Simulation summary

K2TeCl6 (P21/c); HSEsol; average volume per atom 29.7 Å^3/atom; vs measured: K2TeCl6 (Fm-3m): volume 28.96 Å³/atom (diffraction)
hexagonal CeMgPt (No. 189); DFT (PBE); average volume per atom 22.4 Å^3/atom; vs measured: volume 22.70 Å³/atom (diffraction)
Au2P7 (C2/m); r2SCAN meta-GGA; average volume per atom 20.1 Å^3/atom
maricite sodium nickel phosphate (No. 62); r2SCAN meta-GGA; average volume per atom 10.4 Å^3/atom